## orthorhombic ZrPtSi2 (Pmn2_1), ε_biax = +3% in the (001) plane, all other strains zero
PBEsol results
average nearest-neighbor distance: 2.617 Å
shortest center-to-vertex distance in the Zr coordination polyhedron: 2.767 Å
longest Zr bond length in the first coordination shell: 3.607 Å

## monoclinic ordered TiSi0.5Ge0.5 (P2/m), ε_biax = +3% in the (001) plane, all other strains zero
PBEsol results
computed bandgap: 0.0 eV

## ZnSn3O4 (P4mm)
vdW-DF-cx results
mh* (harmonic average over directions): 0.946 m₀

## WSSe (P3m1)
PBE+D3(BJ) results
computed smallest direct gap: 0.709 eV
observed: WSSe (alloy, P63/mmc): optical gap = 1.77 eV (1 layer, micro-photoluminescence peak)

## tetragonal ordered CdSe0.25Te0.75 (I-42m)
PET-MAD-S 1.6 (machine-learned potential) results
formation enthalpy: -0.6 eV per atom

## orthorhombic Al2BP3 (C222)
PBE+D3(BJ) results
remark: doubtful: it includes the strain energy of another functional's geometry
ΔE vs. I-4m2 order: -40.55 meV atom⁻¹

## trigonal ordered Cd0.75Zn0.25Se (P3m1)
PET-OMAD-S (machine-learned potential) results
formation enthalpy: -0.6 eV per atom

## monoclinic Tl2Y2S3O (Pm), (001) in-plane biaxial strain of -2%
PBE results
conduction-band effective mass: 0.66 m₀

## NbCl2Br2 (Cm)
r²SCAN results
conduction-band effective mass: 1.78 m₀

## cubic ordered Hf0.25Zr0.75C (Pm-3m), (110) in-plane biaxial strain of +1.2%
PET-OMat-S (machine-learned potential) results
E_strain: 5.526 meV atom⁻¹
average of the two in-plane principal stresses (tension taken as positive): 5.604 GPa

## monoclinic Ag2PNS4 (Cm)
PBE+D3(BJ) results
atomic volume: 19 A^3/atom

## trigonal Cd3SeTe2 (P3m1)
Stillinger-Weber (force field) results
B0: 46 GPa